With PET-OMat-S (machine-learned potential), we obtain for CaZnSeTe (R3m) (remark: without LO-TO splitting) a highest optical phonon frequency at Γ of 218 cm^-1.
Calculations on WTiSi4 (C2/m) with PET-MAD-S 1.6 (machine-learned potential) (remark: without LO-TO splitting) yield a highest optical phonon frequency at Γ of 389 cm^-1.
With PET-OMat-S+D3(BJ) (machine-learned potential), we obtain for VCoSi (F-43m) (remark: without LO-TO splitting) a highest optical phonon frequency at Γ of 374 cm^-1.
With rev-vdW-DF2, we obtain for MgSnSe2 (P4mm) (remark: without LO-TO splitting) a highest optical phonon frequency at Γ of 282 cm^-1.
Calculations on In2PAs (P-4m2) with r²SCAN (remark: without LO-TO splitting) yield a highest optical phonon frequency at Γ of 297 cm^-1.
Calculations on rutile TiO2 (P42/mnm) (+1.5% biaxial strain in the (001) plane, other dimensions held) with GFN1-xTB (tight binding) (remark: without LO-TO splitting) yield a highest optical phonon frequency at Γ of 633 cm^-1. Experimentally, unstrained TiO2 (rutile, P42/mnm) has a highest zone-centre phonon of 826 cm⁻¹ (Raman).
With PET-OMat-S (machine-learned potential), we obtain for AuCo4Al5 (Cm) (remark: without LO-TO splitting) a highest optical phonon frequency at Γ of 374 cm^-1.
Calculations on Na3OCl (Pm-3m) (+1% biaxial strain in the (001) plane) with LDA (remark: without LO-TO splitting) yield a highest optical phonon frequency at Γ of 457 cm^-1.
Calculations on a sheet of WS2 with GGA-PBE (remark: without LO-TO splitting) yield a highest optical phonon frequency at Γ of 426 cm^-1.
Calculations on VFe3N (Pm-3m) with MACE-MPA-0 (machine-learned potential) (remark: without LO-TO splitting) yield a highest optical phonon frequency at Γ of 525 cm^-1.
Calculations on CdHfBr6 (R3) with PBE+D3(BJ) (remark: without LO-TO splitting) yield a highest optical phonon frequency at Γ of 196 cm^-1.
Calculations on 2H-CuGaO2 (P63/mmc) (+3% (0001) biaxial strain) with PET-OMAD-S+D3(BJ) (machine-learned potential) (remark: without LO-TO splitting) yield a highest optical phonon frequency at Γ of 751 cm^-1. Experiment gives unstrained CuGaO2 (rhombohedral delafossite, R-3m) a highest zone-centre phonon of 729 cm⁻¹ (Raman spectroscopy).